r-BN [R3m] by HSE06 → calculated band gap 5.39 eV [expt.: optical gap = 5.95 eV (3-layer polytype, 8 K, micro-photoluminescence)]